Formula & Symmetry & expt. & Method & V/N [Å³ per atom] \\
\hline
Lu$_{2}$TeS$_{2}$ & Immm & - & HSE06+D3 & 27.1 \\
Mg$_{2}$BaS$_{3}$ & C2/m & - & HSE & 22.4 \\
Be$_{5}$Te$_{3}$Se$_{2}$ & C2 & - & r²SCAN & 20.4 \\
Ni$_{3}$Ca & R-3m & - & r2SCAN+rVV10 & 14.0 \\
alpha-V$_{2}$Mg$_{2}$O$_{7}$ & P2$_{1}$/c & volume 11.74 Å³/atom (diffraction) & HSE & 11.7 \\
Co$_{5}$FeSc$_{2}$B$_{2}$ & P4/mbm & - & r²SCAN & 11.1 \\
AlInN$_{2}$ & Pna2$_{1}$ & - & r²SCAN & 12.7 \\
Sc$_{5}$SeS$_{5}$ & C2/m & - & r²SCAN & 19.6 \\